- (112)-oriented ErTl7 surface (No. 123): r2SCAN+rVV10 specific surface energy 0.57 J m⁻²
- TiSnO4 (No. 113): r2SCAN meta-GGA ρ_calc 5.67 g cm⁻³, E_compound − E_competing phases 43 meV atom⁻¹, cohesive energy of the solid 5.77 eV per atom
- Lu16Bi15AuO48 (No. 1): r2SCAN meta-GGA maximum magnetic moment on an individual atom 0.70 Bohr magnetons, magnetisation μ0M 0.02 T
- LaYO3 (Ibca): HSE06 (on a learned potential's structures, which DFT didn't relax again where its forces were small, with any size correction from that potential's own relaxations, and in HSE06's lattice) (remark: here with no correction for the supercell's size) HSE06 migration barrier of interstitial Cu along the lowest-energy path 1.359 eV
- zabuyelite (Li2CO3) (C2/c): G0W0 with the Bethe-Salpeter equation (from r2SCAN) energy of the lowest-lying direct excitonic state at the G₀W₀+BSE level 6.18 eV, calculated exciton binding energy included in the optical gap 3.55 eV
- (0001)-oriented Ni3InGa2 surface (No. 191), sites: 1: RPA, on RPBE's structures RPA adsorption energy of H -0.68 eV
- sodium metastannate (Na2SnO3) (No. 63), spin-unpolarized: r2SCAN+rVV10 volume 14.5 A^3/atom
- K16Na16SnO3(TeO3)15 (P3): r2SCAN meta-GGA ρ_calc 3.71 g cm⁻³, E_compound − E_competing phases 67 meV atom⁻¹, cohesive energy of the solid 3.71 eV per atom
- brownmillerite barium indate: G0W0 with spin-orbit coupling calculated Eg 2.59 eV [lab value: optical gap = 2.94 eV (at an unstated temperature, by diffuse reflectance spectroscopy, on a polycrystal)]
- (010)-oriented CaLaMgTaO6 surface (No. 7): r2SCAN+rVV10 semi-local DFT electron affinity (EA) 2.22 eV, ionization potential (semilocal DFT) 6.93 eV
- NiVO4 (No. 12): HSE06 hybrid DFT calculated direct gap Eg^dir 1.63 eV
- CaPb7 (No. 225): r2SCAN meta-GGA volume 30.6 A^3/atom
- TmMgAu (P-62m): r2SCAN meta-GGA K0 82 GPa
- BaLa2ZnS5 (No. 140), neutral S vacancy defect (Vac_{S}), at the S-rich extreme: r2SCAN meta-GGA formation energy E_f 3.54 eV
- (001)-oriented KTbPdO3 surface (No. 12): r2SCAN meta-GGA specific surface energy 0.45 J m⁻²
- Sc5Si3 (P63/mcm): r2SCAN meta-GGA volume 19.6 A^3/atom
- Mn2CoB2 (No. 65): r2SCAN+rVV10 net magnetization 1.38 μB/atom
- (210)-oriented FeB-type zirconium monosilicide surface: RPBE hydrogen adsorption energy calculated with the RPBE functional -0.11 eV, nitrogen adsorption energy calculated with the RPBE functional -0.83 eV, RPBE adsorption energy of H relative to that of N 0.727 eV
- Al5As3Se3 (No. 8): r2SCAN meta-GGA ρ_calc 3.78 g cm⁻³, E_compound − E_competing phases 24 meV atom⁻¹, cohesive energy of the solid 3.88 eV per atom
- (110)-oriented BaPdGe surface (No. 198): r2SCAN meta-GGA energy of hydrogen adsorption with the regularized-restored SCAN (r²SCAN) functional -0.39 eV
- MgSi23 (Pm-3n), dilute Ga solute: r2SCAN meta-GGA ΔH_sol(Ga) 0.02 eV, ΔH_sol(Ga) at saturation 0.10 eV, V(cell with one Ga solute) − V(pristine cell) 4.6 Å^3
- cubic barium tin oxide (No. 221): HSE06 hybrid DFT calculated Eg 2.61 eV [lab value: band gap = 3.17 eV (cubic perovskite, single crystal, 5 K, optical absorption)]
- BaCu2Ga (No. 166): r2SCAN+rVV10 ρ_calc 6.28 g cm⁻³, E_compound − E_competing phases 13 meV atom⁻¹, cohesive energy of the solid 3.62 eV per atom, density of states at the Fermi level 0.44 per eV per atom
- YNiGa4 (No. 63): r2SCAN meta-GGA shear modulus 53 GPa, elastic modulus (E) 134 GPa
- Ti5Sn2C3 (No. 166), spin-unpolarized: r2SCAN meta-GGA calculated Eg 0.00 eV
- CaSnTeO6 (No. 149): r2SCAN meta-GGA volume 13.4 A^3/atom
- (110)-oriented TaGe surface (No. 62), slab: large: RPBE hydrogen adsorption energy calculated with the RPBE functional -0.231 eV
- (100)-oriented TiW7 surface (No. 123): r2SCAN meta-GGA specific surface energy 3.38 J m⁻²
- δ-yttrium(III) sulfide: r2SCAN meta-GGA ρ_calc 3.80 g cm⁻³, E_compound − E_competing phases 9 meV atom⁻¹, cohesive energy of the solid 5.82 eV per atom [lab value: density = 3.91 g/cm³ (monoclinic), cohesive energy = 5.91 eV per atom (heats of formation)]
- Sr2OCl2 (No. 72): evGW0 calculated Eg 6.08 eV
- V4MoMn (No. 123): r2SCAN meta-GGA E_f -0.10 eV per atom
- CaPd2Ge2 (No. 139): r2SCAN meta-GGA ρ_calc 7.04 g cm⁻³, E_compound − E_competing phases -26 meV atom⁻¹, cohesive energy of the solid 4.34 eV per atom, density of states at the Fermi level 0.50 per eV per atom